At the r²SCAN level, La2AuN2Br [Cmmm, No. 65] shows a volume of 21.3 Å³ per atom.

According to r2SCAN+rVV10, InI [Pm-3m, No. 221] has an energy of formation of -0.46 eV per atom. Measurements on InI (Cmcm) find a formation enthalpy of -116.3 kJ/mol (298 K).

According to r²SCAN, KBaLaI6 [Fdd2] has a density of 3.62 g/cm³ and a cohesive energy of 3.42 eV/atom.

According to r²SCAN, ZrTa2Ni9 [I4/mmm, No. 139] has a density of 11.04 g/cm³, an energy above competing phases of 24 meV/atom, a cohesive energy of 5.64 eV/atom and a states at Fermi level of 0.37 per eV per atom.

According to GGA-PBE, RbSbF6 [R-3, No. 148] has a density of 3.61 g/cm³, an energy above competing phases of -250 meV/atom and a cohesive energy of 3.85 eV/atom.

At the HSE level, NaAuS2 [Amm2, No. 38] (ISPIN = 1) shows an energy of formation of -0.52 eV per atom.

At the r²SCAN level, EuGa2Te4 [Cccm, No. 66] shows a largest atomic moment of 6.92 μB, a magnetisation of 0.35 T and a lead of parallel spins over the best other order of 0.0 meV per magnetic atom.

At the r²SCAN level, GdPtGeH [P-6m2, No. 187] shows a volume of 15.7 Å³ per atom.

According to GGA-PBE, Ag2CuMnO4 [P2/m, No. 10] has a density of 6.68 g/cm³, an energy above competing phases of 4 meV/atom and a cohesive energy of 3.95 eV/atom.

At the r2SCAN+rVV10 level, Zn3Se3·8H2O [P2_1, No. 4] shows a net moment of 0.00 μB per atom.

According to r²SCAN, BaMg5Bi4 [P-3m1, No. 164] has a net moment of 0.00 μB per atom.

At the r²SCAN level, CaAl2O4 [Cmcm, No. 63] shows a volume of 9.5 Å³ per atom. As measured, CaAl2O4 (P21/c) has a volume of 12.73 Å³/atom (diffraction).